Calculated properties

| crystal | space group | system | theory | remark | result | experiment |
|---|---|---|---|---|---|---|
| ordered CdSe$_{0.5}$Te$_{0.5}$ (11$\bar{2}$0) surface | No. 156 | 4.5 Å thin film | DFT (PBE) | - | electron affinity 3.58 eV | - |
| ZnMg$_5$O$_6$ | No. 10 | point defect Cu$_{\mathrm{Zn}}$, 1 in every 4 substituted | DFT (PBE) | - | lattice constant a 5.202 Å; lattice constant b 3.023 Å; lattice constant c 7.380 Å; mean distance from the doped site to its 6 nearest neighbours 2.159 Å; change in volume per atom -0.100 % | - |
| metacinnabar (HgS) | - | - | hybrid DFT (HSE06) | - | computed smallest direct gap 0.386 eV | HgS (F-43m): optical gap 0.54 eV (film, absorption edge from transmission and reflection) |
| rock-salt SrTe (110) surface | No. 225 | 14.0 Å thin film | HSE06+D3(BJ) | - | computed band gap 2.26 eV | bulk SrTe (Fm-3m): smallest direct gap 3.6 eV (optical spectroscopy) |
| ordered Ga$_{0.125}$Al$_{0.875}$N | No. 6 | point defect C$_{\mathrm{N}}$ (site 2 of 8), 12.5% C doping | DFT (PBEsol) | doubtful | net spin moment of the cell 0.233 μB; largest spin moment on one atom 0.052 μB | - |
| stishovite (SiO$_2$) | No. 136 | (110) surface plane, 12.0 Å thin film | PW91 | - | electron affinity 4.10 eV | SiO2 (phase not stated): electron affinity 0.9 eV |
| TiGeO4 | Cmmm | N substituting for O (next to 2 Ge and 1 Ti), 25% N | TASK | - | computed widest gap near the Fermi level 1.145 eV; computed gap between filled and empty levels 1.145 eV | - |
| TiBr$_2$Cl$_2$ | No. 5 | - | DFT-LDA | doubtful: it includes the strain energy of another functional's geometry | formation energy -1.65 eV per atom | - |
| Ta2AgAl5 | P4/mmm | Hg substituting for Al (next to 2 Ag, 6 Al and 4 Ta), 1 in 20 | DFT (PBEsol) | - | density of states within about 0.4 eV of the Fermi level 0.550 states/eV per atom | - |
| SnO$_2$ (100) surface | No. 87 | 16.0 Å thin film | DFT (PBEsol) | - | ionization energy 7.18 eV | SnO2 (rutile, P42/mnm): ionisation energy 8.5 eV |
| ordered Hg$_{0.5}$Zn$_{0.5}$S | No. 160 | - | HSE06@PBE | - | computed smallest direct gap 1.344 eV | - |
| rock-salt LaSb (001) surface | - | 9.8 Å thin film | DFT (PBE) | - | mean distance to the nearest neighbour 3.226 Å; distance between the film's outermost nuclei 6.604 Å; shortest distance between two atoms 3.176 Å | - |
| ordered Hf$_{0.5}$Ti$_{0.5}$Si | No. 26 | - | AM05 | - | density of states within about 0.4 eV of the Fermi level 0.368 states/eV per atom | - |
| TiMoSi4 | F222 | (110) surface, 6.1 Å film | DFT (r2SCAN) | doubtful: it includes the strain energy of another functional's geometry | surface energy 2.43 J/m² | - |
| Tl5InI6 | - | sheet | DFT (PBE) | - | formation energy -0.70 eV per atom | - |
| wurtzite BP | P63mc | (10-10) surface, 13.8 Å film | HSE06@PBE | - | ionization energy 5.34 eV | - |
| 2H-ZnSe (10$\bar{1}$0) surface | - | 6.9 Å thin film | DFT (PBEsol) | - | ionization energy 5.68 eV | ZnSe (phase not stated): ionisation energy 6.82 eV (photothreshold) |
| Si$_2$Ge$_4$As$_3$P$_3$ | - | freestanding sheet | DFT (PBE) | - | energy of mixing from Ge2AsP and Si2AsP as such sheets 1.230 meV/atom | - |
| SnGe3O8 | P2 | - | DFT (PBEsol) | - | volume 9.9 Å³ per atom | - |
| W2CTa | R-3m | Bi substituting for Ta, 1 in 7 | r²SCAN+SOC | doubtful: it includes the strain energy of another functional's geometry | substitution energy 2.40 eV | - |
| Pd$_{12}$Th$_3$Hf | No. 164 | point defect Vac$_{\mathrm{Th}}^{0}$ (site 1 of 2), 32-atom supercell, referenced to the pure elements | DFT (PBEsol) | - | formation energy 4.92 eV | - |
| AlAs | - | (110) slab, roughly 12 Å in thickness, outermost As sites occupied by N | DFT (PBE) | doubtful | work function 4.58 eV | - |
| WCrO6 | Amm2 | - | MACE-MPA-0 (machine-learned potential) | - | volume 13.8 Å³ per atom | - |
| ordered Ba$_{0.5}$Sr$_{0.5}$O (110) surface | No. 123 | 10.9 Å thin film | HSE06@PBE | - | computed smallest direct gap 3.275 eV | - |